First-principles data

When GeSiO4 [P21] is calculated with MACE-MPA-0 (machine-learned potential), the volume per atom is 15.9 A^3/atom.

When CuAuSn [I4/mmm] is calculated with DFT (PBE), the volume per atom is 18.8 A^3/atom.

We ran PET-OMat-S+D3(BJ) (machine-learned potential) on rhombohedral Al<sub>2</sub>Ga<sub>2</sub>InP<sub>5</sub> [R3m] and found that its volume per atom is 21.2 A^3/atom.

When 4H-metallic silver is calculated with DFT (PBE), the volume per atom is 17.9 A^3/atom. Experiment gives Ag (P63/mmc) a volume of 18.04 Å³/atom (diffraction).

When AlSb [F-43m] is calculated with PW91, the volume per atom is 30.0 A^3/atom. Measurements on it find a volume of 28.86 Å³/atom (diffraction).

We ran DFT-LDA on monoclinic Re<sub>4</sub>KRbAs<sub>4</sub> [C2/m] and found that its volume per atom is 21.3 A^3/atom.

When zinc-blende ZnS [F-43m] is calculated with PBE+D3(BJ), the volume per atom is 19.4 A^3/atom. When it is measured, the volume is 19.84 Å³/atom (diffraction).

We ran DFT (PBE) on cubic ordered In<sub>0.75</sub>Ga<sub>0.25</sub>Sb [P-43m] and found that its volume per atom is 34.8 A^3/atom.